DFT-r2SCAN gives KBaIr2Ge6 (P4mm, No. 99) a calculated energy band gap of 0.00 eV.
DFT-PBE predicts that LuPtAuIn (F-43m, No. 216) has a bulk modulus K of 111 GPa.
PBEsol+DMFT at 600 K, paramagnetic gives KMo2F7 (Fm-3m, No. 225) (double counting: following, kelvin: 600) a PM-state E_gap (DMFT) of 3.6 eV, a largest long-time local moment (z component, paramagnetic DMFT) of 2.9 Bohr magnetons and a largest equal-time local moment ⟨m_z²⟩^(1/2) from dynamical mean-field theory (DMFT) of 2.98 Bohr magnetons.
DFT-r2SCAN gives Al3B2P5O20 (C2, No. 5) a formation energy of -2.69 eV/atom.
DFT-r2SCAN predicts that LiMgNi2H6 (P4/mmm, No. 123) has a crystallographic density Dx of 3.67 g/cm3, an E_compound − E_competing phases of -3 meV/atom, a cohesive energy (E_coh) of 2.92 eV/atom and a total density of states (TDOS) at EF of 0.14 per eV per atom.
DFT-r2SCAN predicts that NbV2B2 (P4/mbm, No. 127) has a magnetic moment of 0.00 μ_B/atom.
PET-MAD scaled to r2SCAN, in a cluster expansion on structures that the potential relaxed and DFT didn't gives Rh2TiAl (I4/mmm, No. 139) (pair: Al Ti) an order–disorder temperature TOD from a cluster expansion fitted to ML-potential energies and scaled to DFT of 3140 K, a temperature of complete disorder from a cluster expansion fitted to a machine-learned potential and scaled to DFT of 3420 K, an antisite concentration at 1000 K from a DFT-scaled cluster expansion of a machine-learned potential of 0.0 % and an ordering energy from an MLIP-based cluster expansion, scaled to DFT of 90 meV/atom.
DFT-HSE06 predicts that Rb2LiScCl6 (Fm-3m, No. 225) has a calculated energy band gap of 5.36 eV.
DFT-r2SCAN gives Mn3Pt (P-4m2, No. 115) a largest atomic magnetic moment of 3.86 Bohr magnetons, a μ0M of 0.00 T, a magnitude of the spin polarisation of the Fermi-level density of states of 0.0 % and an energy change from FM to the most stable non-FM ordering of -234 meV per magnetic atom. Experimentally, Mn3Pt (Cu3Au type, Pm-3m) has an ordered moment of 3 μB (for Mn, 77 K, atomically ordered).
r2SCAN+rVV10 gives CuFeSiO4 (Fdd2, No. 43) a largest atomic magnetic moment of 3.71 Bohr magnetons, a μ0M of 0.00 T and an energy change from FM to the most stable non-FM ordering of -61 meV per magnetic atom.
DFT-r2SCAN gives LaFe2Si2 (I4/mmm, No. 139) a magnetic moment of 0.00 μ_B/atom.
DFT-r2SCAN gives HfIrGe (P31m) a mean atomic volume of 16.4 Å³ per atom.
DFT-PBE gives NaTcO3 (Pnma, No. 62) a mean atomic volume of 11.3 Å³ per atom.
DFT-r2SCAN predicts that CsCuCdTe2 (I-4m2, No. 119) has a calculated energy band gap of 1.51 eV.
r2SCAN+rVV10 gives BiInSe3 (Cmc21, No. 36) a mean atomic volume of 30.1 Å³ per atom.
DFT-r2SCAN predicts that cubic KCrF3 has a crystallographic density Dx of 3.48 g/cm3, an E_compound − E_competing phases of 85 meV/atom, a cohesive energy (E_coh) of 4.25 eV/atom and a total density of states (TDOS) at EF of 0.19 per eV per atom.
DFT-r2SCAN gives BaGa2Ge2 (Cmcm, No. 63) a magnetic moment of 0.00 μ_B/atom.
DFT-r2SCAN gives VRe3Ni2 (P-62m, No. 189) a bulk modulus K of 305 GPa.
DFT-r2SCAN gives TiP2Se3S3 (P-1, No. 2) a magnetic moment of 0.00 μ_B/atom.
r2SCAN+rVV10 predicts that RbScI3 (P63/mmc, No. 194) has a magnetic moment of 0.00 μ_B/atom.
r2SCAN+rVV10 gives VOF (Pna21, No. 33) a formation energy of -2.95 eV/atom.
DFT-r2SCAN predicts that NbBe5 (P6/mmm, No. 191) (non-spin-polarized) has a formation energy of -0.21 eV/atom.
DFT-r2SCAN gives Sr2AlSbO6 (Fm-3m) an electronic part of the relative permittivity at the r²SCAN level of 3.64.
DFT-r2SCAN predicts that AgCuS (Cmcm, No. 63) has a mean atomic volume of 19.2 Å³ per atom. When it is measured, the volume is 18.00 Å³/atom (diffraction).